Computed values

compound & space group & case & theory & ΔEf [eV atom⁻¹] & experiment \\
\hline
HfBeZn & P6_3/mmc, no. 194 & - & r²SCAN+rVV10 & -0.22 & - \\
YCo & R-3m, no. 166 & - & r²SCAN & -0.12 & - \\
LiCoAsO4 & Cmcm, no. 63 & - & r²SCAN+U & -1.71 & - \\
SrOs2As2 & I4/mmm, no. 139 & without spin polarization & r²SCAN & -0.41 & - \\
BeAl2O4 & Fd-3m, no. 227 & - & HSE06 & -3.04 & BeAl2O4 (Pnma): formation enthalpy -2301 kJ/mol (298 K, Kubaschewski's thermochemical tables) \\
Rb2LiLaH6 & Fm-3m & no spin & r²SCAN & -0.28 & - \\
CsRu(PO4)2 & C2/m, no. 12 & - & r²SCAN & -2.00 & - \\
Zr4Co4Si7 & I4/mmm, no. 139 & - & r²SCAN & -0.77 & - \\
NbI2Br2 & Immm & - & r²SCAN+D4 & -0.85 & - \\
LaFe2Ni3 & Cmmm, no. 65 & - & r²SCAN & -0.12 & - \\
NiRuGa2 & Fm-3m & - & r²SCAN & -0.35 & - \\
BeMn2N3 & I-4m2 & - & r²SCAN+rVV10 & -0.56 & - \\
K3Ag3Bi2 & R-3m, no. 166 & - & r²SCAN+rVV10 & -0.31 & - \\
Re3Ru2Be & P-62m, no. 189 & - & r²SCAN & 0.01 & - \\
Ba2MgMoO6 & Fm-3m, no. 225 & - & r²SCAN+rVV10 & -2.96 & - \\
Rb3CuO2I & Fmmm, no. 69 & - & r²SCAN+rVV10 & -1.22 & - \\
Rb2FeAuF6 & Fm-3m, no. 225 & - & r²SCAN+U & -2.37 & - \\
HgNiMn2Se4 & Pmn21 & - & r²SCAN & -0.57 & - \\
Cs2BiCuCl6 & R-3m, no. 166 & - & r²SCAN+rVV10 & -1.61 & - \\
Ta3MoSiP3 & Pmm2 & - & r²SCAN+rVV10 & -0.83 & - \\
Sr2TaO3N & I4mm, no. 107 & - & r²SCANh & -2.73 & - \\
RbAuTe & P63/mmc & - & r²SCAN & -0.77 & - \\
LaPtP & I4_1md, no. 109 & - & r²SCAN & -1.55 & - \\
PbPtF4 & I4/mcm & - & HSE06 & -1.80 & - \\